DFT results

Task: estimate the DFT (PBEsol) result for chalcopyrite ZnSnP2 (space group I-42d) (+3% biaxial strain in the (110) plane, other dimensions held).
Answer: calculated bandgap energy 0.38 eV
In experiments on unstrained ZnSnP2 (chalcopyrite, I-42d), the band gap is 1.64 eV (photoelectrochemical measurement).

Task: estimate the PET-OMat-S (machine-learned potential) result for Pd5Ag2Cu2Sn3 (space group Imm2, No. 44) (-2.4% uniaxial strain along [001]).
Answer: average volume per atom 16.6 Å3/atom